[GFN1-xTB (tight binding)] WMoSe4 in P-6m2, neutral Mo vacancy, under -1.2% of biaxial strain in the (0001) plane, 24-atom cell: theoretical HOMO-LUMO energy gap ΔE_HL = 0.000 eV
[RPBE] zinc-blende ZnTe: CBM effective mass = 0.08 m_e [observed: electron mass 0.13 m_e]
[SevenNet-l3i5 (machine-learned potential)] PbSiC2 in P63mc: volume per atom = 14.0 Å³/atom
[DFT-PBEsol] ordered InTe0.5S0.5 in Pmn21 (remark: without LO-TO splitting): highest-frequency Γ mode without LO–TO splitting = 291 1/cm
[r2SCAN+rVV10] Cu2GeSe3 (copper germanium selenide) in Cc, (010) facet, slab thickness = 11.9 Å: electron affinity χ = 4.62 eV
[DFT-PBEsol] SnGeSeTe in Pmc21 (remark: doubtful): CBM effective mass = 0.16 m_e
[PBE+D3(BJ)] InBP2 in R3m, (11-20) facet, slab thickness = 3.6 Å: ionization energy = 5.37 eV
[HSE06+D3(BJ)] CdZn2In2O6 in R3m, neutral Zn on the In site (5-fold site), 44 atoms per supercell (remark: doubtful): theoretical largest eigenvalue gap in the neighborhood of the Fermi level = 1.324 eV
[DFT-PBE] Rb4MoS4 in P-43m: net spin moment = 0.22 μB per atom
[DFT-PBEsol] PbHg2SeTe2 in Cm: CBM effective mass = 0.16 m_e
[rVV10] ZrTiP2Cl2 in Pm, 2D slab, N = 2 layers (remark: doubtful): electron affinity χ = 5.22 eV
[DFT-PBEsol] ordered Zr0.5Ti0.5O2 in P2/c: E_form = -3.31 eV/atom [observed: ZrTiO4 (Pbcn): formation enthalpy -2024.1 kJ/mol (298 K)]
[DFT-PBEsol] LiAgF2 in P63/mmc, (11-20) facet, slab thickness = 4.4 Å: theoretical E_g (direct) = 1.941 eV
[DFT-PBE] ordered Sc0.6Al0.4N in R-3m, neutral vacancy on the Sc sublattice (site 2 of 2), 40-atom supercell, referenced to the pure elements: defect formation energy = 8.95 eV
[PBE+D3(BJ)] As2Se3 (arsenic triselenide) in C2/m, 2D slab, N = 2 layers: average nearest-neighbor distance = 2.533 Å, distance between the outermost atomic planes = 12.41 Å, average interlayer distance d = 6.618 Å
[r2SCAN+D3(BJ)] MoSSe in P-3m1, 2D slab, N = 5 layers (remark: doubtful): electron affinity χ = 4.58 eV
[DFT-PBE] Be (beryllium) in P63/mmc: DOS within ~0.4 eV of E_F = 0.066 states/eV per atom, Drude plasma energy ħω_p averaged over directions = 5.680 eV, intraband plasma frequency ω_p (E ∥ ab) = 6.090 eV, Drude plasma energy ħω_p along the c axis = 4.756 eV, bulk resistivity × MFP, directional mean = 19.32 10⁻¹⁶ Ω m², in-plane ρ_0 × λ (⊥ c) = 17.20 10⁻¹⁶ Ω m²
[PBE+D3(BJ)] Sn2Ge2SeS7, sheet (remark: doubtful: it includes the strain energy of another functional's geometry): E_form = -0.32 eV/atom
[DFT-PBEsol] Bi3SbS3Te3 in Cm, (010) facet, slab thickness = 4.2 Å: theoretical energy band gap = 1.68 eV
[PBE+D3] HgSiN2 in R3m, Ge-on-Si substitution, 1/7 substitution (remark: doubtful: it includes the strain energy of another functional's geometry): substitution energy E_sub = 1.72 eV
[PBE0@PBE] GeSi2N4 in P21/m, (010) facet, slab thickness = 6.0 Å: ionization energy = 7.41 eV
[WC] HfTiO4 in C2/m: theoretical energy band gap = 2.69 eV [observed: HfTiO4 (orthorhombic, Pbcn): optical gap 3.42 eV (film, annealed, indirect allowed transition, XPS Hf:Ti 0.38:0.62, optical absorption)]
[PET-OMAD-S (machine-learned potential)] Sn2GeSi in P3m1: elastic modulus C44 = 21.09 GPa, ν_VRH = 0.299, empirically predicted hardness H_V = 3.683 GPa
[PBE+D3(BJ)] 4H-tin disulfide: volume per atom = 22.6 Å³/atom